When the (10-10) surface of PbSnS2 [R-3m] (3.6 Å film) is calculated with DFT (PBE), the ionization energy is 4.3 eV.
When hexagonal Hg1 Se2 Zn1(10-10) [P63mc, No. 186] (3.6 Å film) is calculated with HSE06 hybrid DFT, the ionization energy is 5.8 eV.
We ran DFT (PBEsol) on a (110)-oriented surface of hafnon (HfSiO4) (11.6 Å film) and found that its ionization energy is 7.9 eV.
When zincblende GaP(110) (11.6 Å film) is calculated with HSE06@PBE, the ionization energy is 5.7 eV. When it is measured, the ionisation energy is 6.01 eV ((110) face).
We ran HSE06 hybrid DFT on rhombohedral As1 Br1 Zn2(11-20) [R3m, No. 160] (8.1 Å film) and found that its ionization energy is 5.7 eV.
When monoclinic Si3 Sn1(110) [C2/m, No. 12] (7.7 Å film, hydrogen-capped) is calculated with PBE0@PBE, the ionization energy is 5.6 eV.
We ran HSE06@PBE on a two-dimensional (2D) nanosheet of triclinic Br2 Nb1 S1 Se1 [P-1, No. 2] (2 layers) and found that its ionization energy is 5.5 eV.
When a sheet of α-SnO [P4/nmm] (2 layers) is calculated with PBEsol+D3, the ionization energy is 4.4 eV. In the lab, SnO (P4/nmm) shows an ionisation energy of 4.65 eV (film, p-type, measured in air, photoelectron spectroscopy in air).
We ran HSE06 hybrid DFT on the (100) surface of Pb4SnSe5 [I4/mmm] (8.6 Å film) and found that its ionization energy is 4.7 eV.
When trigonal Ge3 Sn1(11-20) [P3m1, No. 156] (8.3 Å film, hydrogen-capped) is calculated with PBEsol+D3(BJ), the ionization energy is 4.6 eV.
We ran DFT (PBEsol) on a (110)-oriented surface of roquesite (CuInS2) (7.8 Å film) and found that its ionization energy is 5.1 eV. Experiment gives CuInS2 (I-42d) an ionisation energy of 5.05 eV.
When ST12 Ge(001) (3.6 Å film, hydrogen-capped) is calculated with HSE06 hybrid DFT, the ionization energy is 6.3 eV.